Crystal & Space group & Case & Functional & Remark & Volume [Å³ per atom] & lab value \\
\hline
ordered FeCoSi$_{0.25}$Ge$_{0.75}$ & P-1, no. 2 & - & r²SCAN & doubtful: this method may have relaxed the cell to another structure than the given one & 11.8 & - \\
BSiAsN$_4$ & R3, no. 146 & - & r²SCAN & - & 12.9 & - \\
Ti$_3$CrCN & Amm2, no. 38 & parallel spin alignment & r²SCAN & doubtful & 12.0 & - \\
PbCoS$_2$ & P4/nmm, no. 129 & - & PET-OMat-S (machine-learned potential) & - & 19.9 & - \\
LaAg$_4$In & Cmmm, no. 65 & - & r²SCAN & - & 22.0 & - \\
TiNiAl$_4$ & F222, no. 22 & - & HSE06 & - & 14.9 & - \\
Pb$_3$ZnSe$_4$ & P-43m, no. 215 & - & r²SCAN & - & 35.0 & - \\
ordered CdS$_{0.25}$Se$_{0.5}$Te$_{0.25}$ & Amm2, no. 38 & 4 GPa & r²SCAN & - & 27.6 & - \\
BaSrPdAg$_3$Ga$_4$ & I2$_1$2$_1$2$_1$, no. 24 & - & HSE06 & - & 22.7 & - \\
ZrSnS2Se2 & P3m1 & +1.2% biaxial strain in the (0001) plane & r²SCAN+D3(BJ) & - & 24.7 & - \\
WZnAl$_2$ & I-4m2, no. 119 & - & optB88-vdW & - & 14.9 & - \\
MgTl2HfTe4 & P42/mcm & - & PET-OMAD-S (machine-learned potential) & - & 30.2 & - \\
ordered Hf$_2$In$_{0.5}$Ga$_{0.5}$ & Cmmm, no. 65 & +1.2% strain applied along the [010] axis & PET-OMat-S (machine-learned potential) & - & 21.2 & - \\
L10 PtFe & P4/mmm & - & MACE-MPA-0 (machine-learned potential) & not the ground state & 14.1 & volume = 13.70 Å³/atom (diffraction) \\
Cd$_2$HgS$_2$Te & Cm, no. 8 & - & LDA & - & 26.4 & - \\
Ga3Se2S & P3m1 & at 8 GPa & r²SCAN+D3(BJ) & - & 20.2 & - \\
GaAl4BP6 & Cm & - & r²SCAN & - & 18.9 & - \\
9R-ZnS & R3m & - & TM & doubtful: the cell isn't fully relaxed & 19.4 & ZnS (P63mc): volume = 19.81 Å³/atom (diffraction) \\
ordered NaZnAs$_{0.5}$P$_{0.5}$ & P-4m2, no. 115 & - & HSE06 & - & 19.8 & - \\
MnFe$_2$PtNi$_2$ & P4mm, no. 99 & biaxial ε$_∥$ = +1%, (001) plane & MACE-MPA-0 (machine-learned potential) & - & 12.8 & - \\
ScHfAu$_4$Si$_2$ & Amm2, no. 38 & - & SevenNet-0 (machine-learned potential) & doubtful: it relaxed to a cell whose proportions differ from the given one's by over 8% & 17.7 & - \\
AsCl3 & R-3 & at 8 GPa & LDA & - & 19.6 & - \\
VGe$_2$ & I4/mmm, no. 139 & - & r²SCAN & - & 14.5 & - \\
BaSn$_2$Te$_3$ & P-3m1, no. 164 & - & PBEsol & - & 34.7 & - \\
bcc Cr & - & - & OFR2 & - & 11.1 & volume = 11.99 Å³/atom (diffraction) \\
CsZnBiBr$_6$ & P-31c, no. 163 & - & HSE06 & - & 40.4 & - \\
InBN2 & P3m1 & - & PBEsol & - & 10.4 & - \\
HfTe & P4/nmm, no. 129 & biaxial ε$_∥$ = +3.6%, (001) plane & HSE06+D3(BJ) & doubtful: it relaxed to a cell whose proportions differ from the given one's by over 8% & 22.9 & - \\
In6AlSb7 & R3m & - & PBEsol & - & 33.9 & - \\
BiInSb$_2$Te$_6$ & Imm2, no. 44 & - & PBEsol & - & 31.2 & - \\
Cs$_3$SF & Pm-3m, no. 221 & - & LDA & - & 31.5 & - \\
LaPdCuGa & R3m, no. 160 & - & r²SCAN & - & 20.3 & - \\